DFT results

Calculations on the (001) surface of B20 NiSi (11.2 Å film) with DFT (r2SCAN) yield a work function of 4.8 eV. Experiment gives NiSi (Pnma) a work function of 4.82 eV.
Calculations on the (010) surface of monoclinic ordered BiSbSe₁.₅Te₁.₅ [Cm] (4.2 Å film) with DFT (PBE) yield an ionization energy of 5.0 eV.
With DFT (PBEsol), we obtain for a phosphorus-on-sulfur substitution in a sheet of S2 W1 (1 in 24) (remark: doubtful: the moment doesn't fit the electron count, so bands are partly filled on this k-mesh) a net spin moment of the cell of 0.507 μB and a largest spin moment on one atom of 0.062 μB.
With PBE+D3(BJ), we obtain for a freestanding sheet of rhombohedral Cl6 Li2 Re1 [R3̄] (2 layers) a largest spin moment on one atom of 2.202 μB.
With PBE+D3, we obtain for orthorhombic Ba2 Na3 P3 Sr1 [Amm2] (remark: doubtful: the cell isn't fully relaxed) a volume of 27 Å³/atom.
With DFT (PBE), we obtain for a (100) film of Cu3Sb (about 9 Å thick) a lattice constant a of 5.192 Å, a lattice constant b of 5.475 Å, a mean distance to the nearest neighbour of 2.591 Å and a height between the outermost atoms of 6.734 Å.
With r2SCAN+rVV10, we obtain for a silicon-on-gallium substitution (next to 1 Ga and 3 Te) in trigonal ordered In₀.₂₅Ga₀.₇₅Te₀.₅Se₀.₅ [P3m1] (16.7% Si) a calculated gap between filled and empty levels of 0.000 eV.
With PET-OMat-S (machine-learned potential), we obtain for monoclinic Co1 Fe1 Ni1 Pt1 [Cm] an energy of formation of -0.1 eV/atom.
Calculations on the (010) surface of monoclinic ordered Cd₀.₇₅Zn₀.₂₅Se [Cm] (10.5 Å film) with PET-OMAD-S+D3(BJ) (machine-learned potential) yield a surface energy of 0.5 J/m2.
Calculations on a freestanding sheet of rhombohedral S2 Ta1 [R3̄m] (3 layers) with WC yield a work function of 5.1 eV. Experiment gives S2 Ta1 (P63/mmc) a work function of 5.6 eV.
With PBE+D3(BJ), we obtain for a freestanding sheet of tetragonal Au2 S4 W1 [P4̄2m] (1 layer) an energy of formation of -0.1 eV/atom.
With DFT (PBE), we obtain for the (112̄0) surface of hexagonal Mo1 N2 Zr1 [P6̄m2] (7.5 Å film) a surface energy of 1.5 J/m2.
With PET-OMat-S (machine-learned potential), we obtain for tetragonal Cd2 S2 Se1 Zn1 [I4̄m2] a volume of 25 Å³/atom.
Calculations on the neutral lanthanum vacancy in hexagonal Ge2 La2 Pt1 Zn1 [P6̄m2] (24-atom cell) with DFT (PBEsol) yield a density of states within about 0.4 eV of the Fermi level of 0.635 states/eV per atom.
Calculations on orthorhombic Bi2 Ca4 S1 [Fmmm] with PBEsol+D3(BJ) yield a hole mass (harmonic mean over directions) of 0.173 m_e.
With DFT (PBE), we obtain for rhombohedral C1 Ge1 Si2 [R3m] an energy of formation of 0.4 eV/atom.
Calculations on the (101) surface of tetragonal Cd1 In2 Se4 [I4̄2m] (10.4 Å film) with HSE06@PBE yield a calculated smallest direct gap of 1.814 eV. When bulk Cd1 In2 Se4 (P-42m) is measured, the smallest direct gap is 1.72 eV (photocurrent spectral response in a photoelectrochemical cell).
With DFT (r2SCAN), we obtain for the (0001) surface of rhombohedral Sb (14.7 Å film) a surface energy of 0.2 J/m2.
Calculations on the (112̄0) surface of trigonal ordered Cd₀.₅Zn₀.₅Se₀.₅Te₀.₅ [P3m1] (4.3 Å film) with DFT (PBEsol) yield a mean distance to the nearest neighbour of 2.479 Å, a distance between the film's outermost nuclei of 3.061 Å and a shortest distance between two atoms of 2.372 Å.
With RPBE, we obtain for monoclinic ordered Sn₀.₅Ge₀.₅BiSbTe₄ [P2] (remark: doubtful: it includes the strain energy of another functional's geometry) an energy of mixing from GeBiSbTe4 and SnBiSbTe4 in the P2 structure of 3.050 meV/atom.
With MACE-MPA-0 (machine-learned potential), we obtain for a freestanding sheet of Se6 Sn1 Ta1 Zr1 an energy of formation of -0.8 eV/atom.
Calculations on a sheet of In2TeSe [Cm] (2 layers) with PET-OMat-S+D3(BJ) (machine-learned potential) yield a cleavage energy of 0.3 J/m2.
With DFT (PBE), we obtain for the (110) surface of tetragonal ordered Hf₀.₅Zr₀.₅C [P4/mmm] (4.7 Å film) (remark: doubtful) a density of states within about 0.2 eV of the Fermi level of 0.080 states/eV per atom.
With hybrid DFT (HSE06), we obtain for alpha-quartz SiO₂ [P3₂21] a calculated band gap of 7.5 eV. In experiments on it, the band gap is 9.0 eV (quartz, approximate).
With MACE-MPA-0 (machine-learned potential), we obtain for the (10-10) surface of Ta2NbC3 [P-3m1] (10.9 Å film) a surface energy of 2.9 J/m2.
Calculations on the (11-20) surface of In2AlP2As [P3m1] (4.2 Å film) with DFT (PBE) yield an ionization energy of 5.5 eV.
With DFT (PBEsol), we obtain for TaNbFe4Al2 [R-3m] a calculated smallest direct gap of 0.263 eV.
With PBE0@PBE, we obtain for tetragonal Hf1 O4 Sn1 [I4₁md] a calculated band gap of 4.8 eV.
With DFT (PBE), we obtain for tetragonal As1 Na3 Se4 [P4̄2₁c] a mean electron mass of 0.49 m_e.
With DFT (r2SCAN), we obtain for Si substituting for In (site 3 of 3) in PtHgIn [P3m1] (1 in 12) a density of states within about 0.4 eV of the Fermi level of 0.342 states/eV per atom.
Calculations on the (001) surface of orthorhombic Ag2 Mg1 [Immm] (13.3 Å film) with DFT (LDA) yield a mean distance to the nearest neighbour of 2.787 Å, a distance between the film's outermost nuclei of 11.44 Å and a shortest distance between two atoms of 2.761 Å.
Calculations on the neutral ruthenium vacancy in cubic Ru3 Ta1 [Pm3̄m] (32-atom cell) with DFT (r2SCAN) yield a mean outward shift of the defect site's first shell of neighbours of -0.019 Å and a largest shift of a host atom of 0.033 Å.